| compound | space group | system | functional | remark | volume [Å³ per atom] | experiment |
|---|---|---|---|---|---|---|
| HgSiCS | #156 | - | MACE-MPA-0 (machine-learned potential) | doubtful: it relaxed to a cell whose proportions differ from the given one's by over 8% | 16.5 | - |
| Cu | #225 | - | DFT (PBE) | - | 11.9 | volume 11.79 Å³/atom (293 K, diffraction) |
| ScGe₂SbTe₅ | #156 | -3% biaxial strain parallel to (0001) | rev-vdW-DF2 | - | 28.1 | - |
| WMoS₃Te | #156 | -3% biaxial strain parallel to (0001) | PET-OMat-S+D3(BJ) (machine-learned potential) | - | 18.1 | - |
| HfVO₄ | #119 | without spin polarization | DFT (PBEsol) | - | 12.2 | - |
| YTaS₂ | #166 | - | DFT (PBE) | - | 18.2 | - |
| Ti₄V₃MoN₄ | #25 | +1.5% biaxial strain parallel to (010) | DFT (PBEsol) | - | 11.9 | - |
| Ni₂SeS | #187 | - | DFT (PBE) | - | 14.5 | - |
| Zr₂Ti₂NbN₅ | #71 | - | LAK | - | 11.1 | - |
| Sr₂CuO₃ | #71 | - | MACE-MPA-0 (machine-learned potential) | - | 14.9 | volume 14.54 Å³/atom (diffraction) |
| Sn₂STe | #8 | uniaxially strained by -3% along [100] | DFT (PBEsol) | - | 26.8 | - |
| cubic SrTiO₃ | - | +0.75% biaxial strain parallel to (001) | DFT (r2SCAN) | - | 12.1 | unstrained SrTiO3 (Pm-3m): volume 11.91 Å³/atom (diffraction) |
| Ag₅InSn₂ | #25 | +2.4% biaxial strain parallel to (010) | DFT (PBE) | - | 21.0 | - |
| InCuO | #95 | P = 3 GPa | DFT (r2SCAN) | - | 17.2 | - |
| GaAl2As3 | P3m1 | -0.8% uniaxial strain along [1-100] | DFT-LDA | - | 22.3 | - |
| Ti₃PtSi₄ | #6 | +2% biaxial strain parallel to (001) | PET-OMAD-S (machine-learned potential) | - | 14.5 | - |
| GeTe | #216 | - | DFT (PBEsol) | - | 36.3 | GeTe (Fm-3m): volume 27.16 Å³/atom (diffraction) |
| TiO₂ | #137 | - | DFT-LDA | - | 9.3 | TiO2 (P42/mnm): volume 10.39 Å³/atom (300 K, diffraction) |
| Al₂B₃N₅ | #5 | - | PET-OMAD-S (machine-learned potential) | - | 7.5 | - |
| Rb₂Co₃MnF₁₂ | #166 | - | PBE+U | - | 15.9 | - |
| Ba₂ZrHfO₆ | #123 | - | DFT (PBEsol) | - | 14.4 | - |
| YGa₂AlAs₄ | #6 | - | MACE-MPA-0 (machine-learned potential) | - | 26.1 | - |
| TaNbN2 | P-6m2 | - | PET-OMat-S (machine-learned potential) | - | 11.0 | - |
| GeCo | #221 | AFM, alternating (001) planes | DFT (PBE) | - | 12.5 | - |